| Compound | Space group | Functional | Mean atomic volume [Å³ per atom] | lab value |
|---|---|---|---|---|
| Ra2Nb5O9 | P4/mmm, No. 123 | r²SCAN | 13.7 | - |
| NH4BAsO4F | Cc | r²SCAN+rVV10 | 9.2 | volume 9.57 Å³/atom (293 K, diffraction) |
| Cd8Zn23CoTe32 | P-42m | r²SCAN+rVV10 | 29.6 | - |
| In15MoTe8S16 | Cm | HSEsol | 30.9 | - |
| Li3Mg | Pmm2, No. 25 | r²SCAN+rVV10 | 20.6 | - |
| Sr3Zn4Ge4 | Immm, No. 71 | r²SCAN+rVV10 | 22.0 | - |
| InAsTe3 | P2_1/m, No. 11 | r²SCAN+rVV10 | 30.1 | - |
| Nd2Ni2Ag | Cmmm, No. 65 | r²SCAN | 20.9 | - |
| CaLu2Te4 | P2/m, No. 10 | r²SCAN | 33.6 | - |
| Ca2Mo3O8 | Cm, No. 8 | r²SCAN | 12.4 | - |
| AgB3O5 | Pna2_1, No. 33 | r²SCAN | 9.3 | - |
| Fe2Si3 | P-3m1, No. 164 | r²SCAN | 11.6 | - |